Simulation summary

When Cu₂YGeSi (I4mm) is calculated with HSE06 (remark: without LO-TO splitting), the ω_max(Γ) is 381 1/cm.

When Ga₂In₂PSbAsN (Pm) is calculated with HSE06, the enthalpy of formation is -0.10 eV/atom.

When OsB (P-6m2) is calculated with PBEsol, the Debye temperature from elastic constants is 567.2 K.

When Co₂MnGd₂ (Immm) is calculated with MACE-MPA-0 (machine-learned potential) (remark: not the ground state), the wavenumber of the lowest-lying optical phonon at the Brillouin zone centre (negative if imaginary) is 82.94 1/cm.

When B1 caesium fluoride (+2.25% (001) biaxial strain) is calculated with HSE06@PBE, the calculated bandgap is 7.20 eV. Experiment gives unstrained CsF (Fm-3m) a band gap of 10.0 eV.

We ran HSE06 on PbAl₄Ni (P4/mmm) and found that its calculated bandgap is 0.00 eV.

When Ag₃SO₄F (P4̄3m) is calculated with HSE06, the calculated smallest direct gap is 3.779 eV.

We ran r2SCAN+rVV10 on Ti2VNi (P4/mmm) and found that its D(E) averaged from about 0.2 eV below to about 0.2 eV above E_F is 1.074 states/eV per atom and its Fermi-surface average of v_F is 3.183 10⁵ m/s.

When ZrGe2S2Se4 (C2) is calculated with rev-vdW-DF2 (remark: doubtful: it includes the strain energy of another functional's geometry), the enthalpy of formation is -0.52 eV/atom.

We ran PBEsol on Ga₂CuLiS₄ (I4̄2m) and found that its average volume per atom is 18.8 Å^3/atom.

When NiAs-type TiSe (P63/mmc) is calculated with HISS, the average volume per atom is 16.5 Å^3/atom. Measurements on it find a volume of 17.06 Å³/atom (diffraction).

We ran PBEsol on Ga₂SeI₄ (I4/mmm) and found that its m_h* (harmonic average over directions) is 0.427 m0.

When barium fluorotitanate (R3̄m) is calculated with r²SCAN, the static dielectric constant κ is 10.5.

When Pt₂CaP₄ (I4/mmm) is calculated with PBEsol (remark: doubtful: the cell is unstable against strain in DFT), the single-crystal elastic constant C11 is 211.9 GPa, the single-crystal elastic constant C12 is 69.07 GPa, the single-crystal elastic constant C13 is 92.79 GPa, the single-crystal elastic constant C33 is 176.2 GPa and the single-crystal elastic constant C44 is -13.81 GPa.

We ran PBEsol on Al₅CoHf (P4/mmm) and found that its single-crystal elastic constant C33 is 249.5 GPa, its single-crystal elastic constant C44 is 72.57 GPa, its Poisson's ratio from the Hill-averaged bulk and shear moduli is 0.227, its polycrystalline longitudinal sound velocity is 6.370 km s⁻¹, its transverse sound velocity v_t of the polycrystalline aggregate is 3.786 km s⁻¹ and its Debye temperature from elastic constants is 498.9 K.

When Lu₃LaSe₄F₄ (Imm2) is calculated with r²SCAN, the average volume per atom is 18.4 Å^3/atom.